Computed values

With HSE06+D3(BJ), we obtain for polonium tetraiodide in P-1 a calculated widest band gap in the vicinity of the Fermi level of 2.322 eV and a calculated HOMO-LUMO gap of 2.322 eV.
Calculations on Bi at the Si position in tetragonal silicon disulfide in I-42d (substituted fraction x = 1/16) with WC yield a calculated widest band gap in the vicinity of the Fermi level of 1.650 eV and a calculated HOMO-LUMO gap of 0.071 eV.
Calculations on Ge at the Nb position in monoclinic lanthanum niobate (substituted fraction x = 1/4) with CAM-B3LYP (remark: doubtful: the cell isn't fully relaxed) yield a calculated widest band gap in the vicinity of the Fermi level of 5.746 eV, a calculated HOMO-LUMO gap of 1.732 eV, a net spin magnetic moment per cell of 1 μB and a maximum atom-resolved spin moment of 0.368 μB. As measured, undoped LaNbO4 (monoclinic fergusonite, C2/c) has a band gap of 4.35 eV (powder, UV-vis diffuse reflectance).
With DFT-PBEsol, we obtain for K$_{2}$TaNbO$_{6}$ in Imm2 a calculated widest band gap in the vicinity of the Fermi level of 1.975 eV and a calculated HOMO-LUMO gap of 1.975 eV. As measured, KTa0.5Nb0.5O3 (alloy) has a band gap of 3.6 eV.
With M05-2X, we obtain for strontium orthogermanate in Ama2 a calculated widest band gap in the vicinity of the Fermi level of 8.010 eV and a calculated HOMO-LUMO gap of 8.010 eV.
With DFT-HSE06, we obtain for LaSF in Pnma a calculated widest band gap in the vicinity of the Fermi level of 4.099 eV and a calculated HOMO-LUMO gap of 4.099 eV. In experiments on LaSF (P4/nmm), the optical gap is 2.8 eV (at an unstated temperature).
With DFT-r2SCAN, we obtain for LiTiNO in Pmmn a calculated widest band gap in the vicinity of the Fermi level of 1.455 eV and a calculated HOMO-LUMO gap of 1.455 eV.
Calculations on In$_{2}$Ga$_{5}$PAs$_{6}$ in R3m with r2SCANh yield a calculated widest band gap in the vicinity of the Fermi level of 0.889 eV and a calculated HOMO-LUMO gap of 0.889 eV.
With HSE06+D3(BJ), we obtain for Mo at the Ga position in gallium(II) sulfide in R-3m (substituted fraction x = 1/14) (remark: doubtful) a calculated widest band gap in the vicinity of the Fermi level of 1.178 eV. Measurements on GaS (3-layer polytype, R-3m) find a band gap of 2.55 eV (film, room-temperature photoluminescence).
With HSE12s+SOC, we obtain for Hf$_{2}$ZrSn$_{2}$Se$_{10}$ in P-1 a calculated widest band gap in the vicinity of the Fermi level of 0.379 eV and a calculated HOMO-LUMO gap of 0.379 eV.
With DFT-r2SCAN, we obtain for S at the O position (site 1 of 2) in YLu$_{2}$ScO$_{6}$ in R3 (substituted fraction x = 1/24) a calculated widest band gap in the vicinity of the Fermi level of 4.415 eV and a calculated HOMO-LUMO gap of 4.415 eV.
Calculations on a neutral O interstitial in HfGeO4 in C2/c (24-atom cell) with DFT-PBEsol (remark: doubtful: it relaxed to a cell whose proportions differ from the given one's by over 8%) yield a calculated widest band gap in the vicinity of the Fermi level of 3.990 eV and a calculated HOMO-LUMO gap of 3.990 eV.
With r2SCAN50, we obtain for a neutral In-on-Ga antisite in In3GaN2As2 in Cm (48-atom cell) a calculated widest band gap in the vicinity of the Fermi level of 1.355 eV and a calculated HOMO-LUMO gap of 1.355 eV.
With PBE0, we obtain for Co at the Ga position in wurtz-stannite AgCd$_{2}$GaS$_{4}$ (substituted fraction x = 1/4) a calculated widest band gap in the vicinity of the Fermi level of 2.115 eV, a calculated HOMO-LUMO gap of 2.115 eV, a net spin magnetic moment per cell of 4 μB and a maximum atom-resolved spin moment of 2.810 μB. In the lab, undoped AgCd2GaS4 (Pmn21) shows a band gap of 2.28 eV (single crystal, 297 K, optical absorption edge).
Calculations on a neutral missing Te atom (next to 4 Mg) in Mg$_{3}$Zn$_{3}$S$_{4}$Te$_{2}$ in P3m1 (36-atom simulation cell) with DFT-HSE06 yield a calculated widest band gap in the vicinity of the Fermi level of 1.064 eV and a calculated HOMO-LUMO gap of 1.064 eV.
Calculations on W at the Cd position in wurtzite cadmium sulfide (substituted fraction x = 1/18) with HSEsol (remark: doubtful) yield a calculated widest band gap in the vicinity of the Fermi level of 1.204 eV, a net spin magnetic moment per cell of 2 μB and a maximum atom-resolved spin moment of 1.231 μB. When undoped CdS (wurtzite, P63mc) is measured, the band gap is 2.42 eV (at Γ).
With DFT-HSE06, we obtain for InGa$_{2}$Al$_{5}$N$_{8}$ in C222 a calculated widest band gap in the vicinity of the Fermi level of 3.759 eV and a calculated HOMO-LUMO gap of 3.759 eV.
Calculations on Mn substituting for B in wurtzite BP in P63mc (1 in 36) with DFT-HSE06 yield a calculated widest band gap in the vicinity of the Fermi level of 0.568 eV, a calculated HOMO-LUMO gap of 0.000 eV, a net spin magnetic moment per cell of 4 μB and a maximum atom-resolved spin moment of 3.570 μB. In experiments on undoped BP (F-43m), the band gap is 2.0 eV (298 K).
With B1WC, we obtain for a neutral missing Sr atom in Sr$_{2}$PAt in R-3m (28-atom simulation cell) a calculated widest band gap in the vicinity of the Fermi level of 1.234 eV, a calculated HOMO-LUMO gap of 0.960 eV, a net spin magnetic moment per cell of 2 μB and a maximum atom-resolved spin moment of 0.225 μB.
Calculations on Ag at the Zn position in zinc telluride in P6$_{4}$22 (substituted fraction x = 1/12) with DFT-r2SCAN yield a calculated widest band gap in the vicinity of the Fermi level of 0.814 eV and a calculated HOMO-LUMO gap of 0.000 eV. In the lab, undoped ZnTe (phase not stated) shows a band gap of 2.25 eV (direct, mainly room-temperature values).
Calculations on Ag at the Mg position (site 3 of 3) in Mg$_{5}$Zn$_{3}$O$_{8}$ in P2/m (substituted fraction x = 1/10) with DFT-r2SCAN yield a calculated widest band gap in the vicinity of the Fermi level of 1.552 eV and a calculated HOMO-LUMO gap of 0.123 eV.
With GW (G0W0@PBEsol), we obtain for Ga at the Bi position in rhombohedral Ba$_{2}$BiTaO$_{6}$ (substituted fraction x = 1/4) a calculated widest band gap in the vicinity of the Fermi level of 3.185 eV and a calculated HOMO-LUMO gap of 3.185 eV. As measured, Ba2BiTaO6 (R-3) has a band gap of 3.2 eV (film, 40 nm, optical absorption).
Calculations on WMoS$_{4}$ in P-6m2 with HSE06+D3(BJ) yield a calculated widest band gap in the vicinity of the Fermi level of 1.270 eV and a calculated HOMO-LUMO gap of 1.270 eV. Experimentally, WMoS4 (alloy, P63/mmc) has a band gap of 1.4 eV (photoluminescence at ambient conditions).
Calculations on a neutral missing O atom (next to 1 Al, 1 In and 1 Zn) in ZnInAlO$_{4}$ in Cmcm (28-atom simulation cell) with r2SCAN+D3(BJ) yield a calculated widest band gap in the vicinity of the Fermi level of 2.172 eV and a calculated HOMO-LUMO gap of 2.172 eV.